Calculated properties

With r2SCAN, we obtain for B3AsO6 in C2 an electron mass (at 12° from c) of 0.84 m_e, an electron mass (at 12° from the normal to the bc plane) of 1.5 m_e and an electron mass (along b) of 3.3 m_e.
Calculations on Ga2LaPtRu in P4/nmm with r2SCAN yield an elastic constant (C11) of 169 GPa, an elastic constant (C12) of 91.0 GPa, an elastic constant (C13) of 103 GPa, an elastic constant (C33) of 159 GPa, an elastic constant (C44) of 22.7 GPa and an elastic constant (C66) of 33.5 GPa.
Calculations on Pt2PdSb in P4/mmm with r2SCAN yield a plasma frequency of 4.46 eV, a rms Fermi velocity of 3.55 ×10⁵ m/s, a resistivity times mean free path of 11.1 ×10⁻¹⁶ Ω m², a lowest plasma frequency of 3.98 eV, a highest plasma frequency of 5.28 eV and a resistivity times mean free path along best axis of 7.73 ×10⁻¹⁶ Ω m².
Calculations on O4ScTa in C2/c with r2SCAN yield an energy above hull of 52 meV/atom, a cohesive energy of 7.32 eV/atom, a density of 7.29 g/cm³ and a formation energy with spin-orbit coupling of -3.427 eV/atom.
With r2SCAN, we obtain for Mn2PdZr3 in P4/mmm a width of hyperbolic range of 0.00 eV and a mean interband ε2 from 800 to 2500 nm of 32.
Calculations on IrMg5Y in Cmcm with r2SCAN yield an elastic constant (C11) of 87.9 GPa, an elastic constant (C12) of 52.5 GPa, an elastic constant (C13) of 46.4 GPa, an elastic constant (C22) of 89.4 GPa, an elastic constant (C23) of 33.7 GPa and an elastic constant (C33) of 77.1 GPa.
With r2SCAN, we obtain for Mg2NNa2O9P3 in P213 a bulk modulus of 74 GPa.
Calculations on B3Ba5HO9 in C2221 with r²SCAN + spin-orbit coupling yield a valence spin splitting of 0.00 meV and a conduction spin splitting of 12 meV.
With r2SCAN, we obtain for Ga6InMg5 in Immm a formation energy of -0.08 eV/atom.
Calculations on BiGa2MgO6 in C2/c with r2SCAN yield an electron density of states mass of 1.1 m_e, an effective density of conduction states at 300 K of 3e+19 per cm³, a distance to the next conduction band of its spin of 0.31 eV, a hole mass of 7.0 m_e, a hole density of states mass of 6.8 m_e and an effective density of valence states at 300 K of 4.5e+20 per cm³.
Calculations on Ga3Rh4Si in I4/mmm with r2SCAN yield a permittivity at 633 nm (ε1) of 2.1 and a permittivity at 633 nm (ε2) of 14.
With HSE06, we obtain for O6Pd2Rb2Zn in C2/m a theoretical band gap of 2.97 eV.
With r2SCAN, we obtain for ScPd2 in Pnma a plasma frequency of 3.76 eV, a rms Fermi velocity of 4.64 ×10⁵ m/s, a resistivity times mean free path of 17.2 ×10⁻¹⁶ Ω m², a lowest plasma frequency of 3.69 eV, a highest plasma frequency of 3.81 eV and a resistivity times mean free path along best axis of 16.7 ×10⁻¹⁶ Ω m².
With r²SCAN+U, we obtain for YMnO3 in P63cm an other spins edge below the valence band top of 0.47 eV and an other spins edge above the conduction band bottom of 0.61 eV.
With r2SCAN, we obtain for Cu10ScY in Pmmm a bulk modulus of 128 GPa.
Calculations on Br8K2NpPu in P-1 with r²SCAN+rVV10 yield an energy above hull of 94 meV/atom, a cohesive energy of 3.76 eV/atom, a density of 4.46 g/cm³ and a formation energy with spin-orbit coupling of -1.865 eV/atom.
Calculations on Ca3SrZn8 in R3m with r2SCAN yield a plasma frequency of 5.39 eV, a rms Fermi velocity of 6.63 ×10⁵ m/s, a resistivity times mean free path of 12.0 ×10⁻¹⁶ Ω m², a lowest plasma frequency of 5.37 eV, a highest plasma frequency of 5.40 eV and a resistivity times mean free path along best axis of 11.9 ×10⁻¹⁶ Ω m².
With r2SCAN, we obtain for B2NbTa2 in P4/mbm a states at the Fermi level per eV per atom of its element (Ta 5d) of 0.26, a states at the Fermi level per eV per atom of its element (Nb 4d) of 0.42 and a states at the Fermi level per eV per atom of its element (B 2p) of 0.080.
With r2SCAN, we obtain for AlLa2Sc in P4mm a formation energy of -0.18 eV/atom.
Calculations on IrLaRuSi2 in I-4m2 with r2SCAN yield a states at Fermi level with spin-orbit coupling of 0.45 per eV per atom and a cohesive energy with spin-orbit coupling of 6.19 eV/atom.
With r²SCAN+rVV10, we obtain for La3NSb3 in C2/m an electrons per atom (filled shells, La 5d) of 1.8, a band centre from the Fermi level (filled shells, La 5d) of -2.61 eV, an electrons per atom (filled shells, La 4f) of 0.2, a band centre from the Fermi level (filled shells, La 4f) of -1.95 eV, an electrons per atom (filled shells, Sb 5s) of 1.6 and a band centre from the Fermi level (filled shells, Sb 5s) of -9.03 eV.
Calculations on BaNiS3Sc in P-1 with r2SCAN yield a net magnetic moment of 0.00 μB/atom.
With r²SCAN+U, we obtain for Sr2FeGe2O7 in P21212 a hole mass (along a) of 46 m_e.
Calculations on C7H6N4S in P-1 with r²SCAN+rVV10 yield a volume of 10.5 Å³/atom. Experimentally, it has a volume of 11.13 Å³/atom (100 K, diffraction).
Calculations on CaFe2Sb2(PO4)6 in R-3 with r²SCAN+U yield an elastic constant (C11) of 127 GPa, an elastic constant (C12) of 14.8 GPa, an elastic constant (C13) of 60.5 GPa, an elastic constant (C33) of 166 GPa, an elastic constant (C44) of 63.0 GPa and an elastic constant (C14) of -7.7 GPa.
Calculations on Rh2TaY in P4/mmm with r2SCAN yield a permittivity at 633 nm (ε1) of 3.4 and a permittivity at 633 nm (ε2) of 22.
With r2SCAN, we obtain for BiF8Tl5 in R-3m a mean Bader basin volume (Tl) of 34.1 Å³, a mean Bader basin volume (Bi) of 17.7 Å³ and a mean Bader basin volume (F) of 18.1 Å³.
With r²SCAN+rVV10, we obtain for KLiPbS2 in C2/m a band centre from the valence band top (filled shells, S 3p) of -1.50 eV.
With r2SCAN, we obtain for Al2IrRh in Fm-3m a bulk modulus of 233 GPa.
Calculations on AlNi6V3 in P21/m with r2SCAN yield a states at the Fermi level per eV per atom of its element (V 3d) of 1.13, a states at the Fermi level per eV per atom of its element (Ni 3d) of 0.60 and a states at the Fermi level per eV per atom of its element (Al 3p) of 0.17.
Calculations on Pt12VY3 in P4/mmm with r2SCAN yield a plasma frequency of 3.55 eV, a rms Fermi velocity of 3.39 ×10⁵ m/s, a resistivity times mean free path of 15.4 ×10⁻¹⁶ Ω m², a lowest plasma frequency of 2.61 eV, a highest plasma frequency of 3.93 eV and a resistivity times mean free path along best axis of 12.4 ×10⁻¹⁶ Ω m².
With r2SCAN, we obtain for Ta5CrFe4 in P4/mmm a volume of 14.4 Å³/atom.